First-principles data

compound & symmetry & system & measured & theory & result \\
\hline
Na2Cd3S6 & C2 & - & - & DFT-HSE06 & computed minimum direct band gap 1.66 eV; computed E_g (with SOC) 1.66 eV \\
LuCuMn2O4 & P-3m1 & - & - & r²SCAN+U & computed minimum direct band gap 1.92 eV \\
KCdOF & P63mc & - & - & DFT-HSE06 & computed minimum direct band gap 2.73 eV; computed E_g (with SOC) 2.72 eV \\
WSc2N4 & Fd-3m, cubic & - & - & DFT-r2SCAN & computed minimum direct band gap 1.27 eV \\
BaSi2 & P4332, cubic & - & BaSi2 (Pnma): smallest direct gap 1.39 eV (film, 500 nm, 295 K, direct absorption edge from photocurrent spectrum) & DFT-HSE06 & computed minimum direct band gap 0.36 eV \\
tellurite (TeO2) & - & - & optical gap 3.7 eV (optical absorption) & DFT-HSE06 & computed minimum direct band gap 3.34 eV \\
BaFe2O3(OH)2·9H2O & P-1 & - & - & HSE06+D3 & computed minimum direct band gap 4.64 eV; ρ_calc 2.45 g cm⁻³; formation energy ΔE_cp relative to the most competing phases 32 meV/atom \\
SrZrO3 & C2/c & - & - & DFT-r2SCAN & computed minimum direct band gap 4.29 eV \\
SnSF2 & I-4m2, tetragonal & - & - & r²SCAN+rVV10 & computed minimum direct band gap 0.52 eV \\
Li3WO4(OH) & P-1 & - & - & DFT-HSE06 & computed minimum direct band gap 5.39 eV; computed E_g (with SOC) 5.27 eV \\
YPSe3 & P21/c, monoclinic & - & - & r²SCAN+rVV10 & computed minimum direct band gap 1.39 eV \\
Mn4HgTe4 & I4/mmm, tetragonal & - & - & DFT-HSE06 & computed minimum direct band gap 2.93 eV; computed E_g (with SOC) 2.35 eV; ρ_calc 4.95 g cm⁻³; formation energy ΔE_cp relative to the most competing phases 23 meV/atom \\
Zn2NaPo2 & C2/m, monoclinic & ISPIN = 1 & - & DFT-r2SCAN & computed minimum direct band gap 0.77 eV \\
Au2CuO4 & Fddd, orthorhombic & - & - & DFT-HSE06 & computed minimum direct band gap 2.64 eV \\
full-Heusler TiFe2Ge & - & - & - & DFT-HSE06 & computed minimum direct band gap 1.79 eV \\
Os2PbO6 & P-31m, trigonal & - & - & DFT-HSE06 & computed minimum direct band gap 2.22 eV \\